Crystal, Symmetry, Theory, Formation energy [eV/atom], measured
Heusler GaMnRu2, Fm-3m, r²SCANh, -0.34, -
NaCl-type LaN, -, r²SCAN, -1.53, formation enthalpy -72 kcal/mol (NaCl type)
CeTe3, Cmcm, revPBE+D3, -0.99, -
RuO2, Pa-3, GGA-PBEsol, -1.06, RuO2 (P42/mnm): formation enthalpy -72.8 kcal/mol (298 K)
Cu2ZnSiS4, Pmn21, OFR2, -0.60, -
Th3P4-type La3S4, -, HSE, -2.37, formation enthalpy -401 kcal/mol (298 K)
C15 Mo2Zr, Fd-3m, "PET-MAD (a learned potential that was trained on r²SCAN), at its own relaxed structure and not DFT's", -0.13, "formation enthalpy -17.4 kJ/mol (powder, high-temperature direct synthesis calorimetry)"
AlRe2, I4/mmm, BLYP, -0.26, -